## Al3InPAs2Sb (space group Pmm2)
DFT (PBE) results
aggregate compressional wave velocity V$_P$: 5.139 km/s
transverse sound velocity v$_t$ of the polycrystalline aggregate: 2.923 km/s
elastic Debye temperature θ$_D$: 327.5 K

## SrInCdSb$_2$ (space group P3m1, no. 156), $\mathrm{Sn_{Sb}}$ defect (next to 1 Cd and 3 In), 16.7% Sn substitution
r2SCAN meta-GGA results
D(E) averaged from about 0.4 eV below to about 0.4 eV above E$_F$: 0.261 states/eV per atom

## MgZnSiO$_4$ (space group Imma, no. 74), neutral $\mathrm{Va_{Zn}}$ defect, 28-atom host supercell
HSEsol results
computed max. energy gap near E$_F$: 3.471 eV
computed highest occupied to lowest unoccupied eigenvalue gap: 0.000 eV
total spin magnetic moment of the cell: 2 μB
largest local magnetic moment (spin contribution): 0.214 μB

## TiSnSe (space group P3m1, no. 156)
DFT (PBEsol) results
D(E) averaged from about 0.2 eV below to about 0.2 eV above E$_F$: 0.595 states/eV per atom
mean carrier speed at the Fermi energy: 4.104 10⁵ m/s

## Co$_2$Pd (space group P$\bar{3}$m1, no. 164), (11$\bar{2}$0) surface plane, 6.4 Å thin film
DFT (PBEsol) results
D(E) averaged from about 0.2 eV below to about 0.2 eV above E$_F$: 1.023 states/eV per atom
electron spin polarization in an energy window around E$_F$: -61.87 %
largest local magnetic moment (spin contribution): 1.896 μB

## AuAg (space group P-6m2), (11-20) surface, 4.4 Å film
DFT (PBE) results
average nearest-neighbor distance ⟨d$_{NN}$⟩: 2.848 Å
z$_{max}$ − z$_{min}$ of the slab's atomic positions: 2.857 Å
minimum nearest-neighbour distance: 2.814 Å

## Al$_3$As$_2$Sb (space group Imm2, no. 44), neutral $\mathrm{Va_{Sb}}$ defect, 30-atom host supercell
DFT-LDA results
remark: doubtful: the moment doesn't fit the electron count, so bands are partly filled on this k-mesh
computed max. energy gap near E$_F$: 0.543 eV
computed highest occupied to lowest unoccupied eigenvalue gap: 0.000 eV

## SiO$_2$ (silicon dioxide) (space group Cc, no. 9), (010) surface plane, 4.3 Å thin film
HSE06@PBE results
EA: 2.27 eV
measured: SiO2 (phase not stated): electron affinity = 0.9 eV

## B20 osmium monosilicide, (001) surface plane, 11.9 Å thin film
DFT (PBEsol) results
computed bandgap energy: 0.00 eV
measured: bulk OsSi (P213): band gap = 0.34 eV (direct)

## TaMnFe$_4$ (space group P6$_3$mc, no. 186)
revPBE results
D(E) averaged from about 0.4 eV below to about 0.4 eV above E$_F$: 1.024 states/eV per atom
electron spin polarization in an energy window around E$_F$: 0.18 %
largest local magnetic moment (spin contribution): 3.189 μB

## Ti3Co (space group Pm-3m)
DFT (PBEsol) results
remark: doubtful: the cell and its end members may not have kept one structure
ΔH$_{mix}$ from the Fm$\bar{3}$m end members Ti and Co: -69.63 meV atom⁻¹

## alpha-GeSe (space group Pnma), sheet, 3 layers
HSE06@PBE results
computed bandgap energy: 1.39 eV
measured: GeSe (Pnma): band gap = 1.26 eV (nanostructure, 4 layers, diffuse reflectance)

## TiTaAl4 (space group Amm2)
DFT (PBEsol) results
V/N: 15.7 Å^3/atom

## Hf$_2$ZrMoPb$_2$ (space group C2/m, no. 12), neutral $\mathrm{Zr_{Pb}}$ defect, 36-atom cell, chemical potentials of the pure elements
r2SCAN meta-GGA results
E$_f$: 1.98 eV

## Sr$_3$Ta$_2$NbO$_9$ (space group P$\bar{3}$m1, no. 164)
DFT (PBE) results
D(E) averaged from about 0.4 eV below to about 0.4 eV above E$_F$: 0.226 states/eV per atom

## Cs$_2$CdS$_2$O$_6$ (space group R$\bar{3}$m, no. 166)
DFT (PBEsol) results
heat of formation: -1.62 eV per atom